ZrSiO₄ (zirconium(IV) silicate) in I4₁/amd, #141; HSE06; computed bandgap energy: 6.5 eV; vs measured: band gap = 7.1 eV (estimate from synchrotron-excited luminescence spectra)
RuCo2Ag in P3m1; TASK; computed bandgap energy: 0.0 eV
Ag2CuPS4 in I-4; HSE12; computed bandgap energy: 2.8 eV
GeSi7 in P-4m2; HSE06; computed bandgap energy: 1.1 eV
TaCu₂Al in P4/mmm, #123; MGGAC; computed bandgap energy: 0.0 eV
GaAl3N3Bi in P3m1; HISS+SOC; computed bandgap energy: 0.0 eV
merenskyite (palladium ditelluride), -1% uniaxial strain along [11-20]; rev-vdW-DF2; computed bandgap energy: 0.0 eV; vs measured: unstrained PdTe2 (P-3m1): band gap = 0 eV (a metal, no gap)
Bi₂S₃ (bismuth sulphide) in P2₁/m, #11; CAM-B3LYP; computed bandgap energy: 4.3 eV; vs measured: Bi2S3 (Pnma): band gap = 1.3 eV (298 K)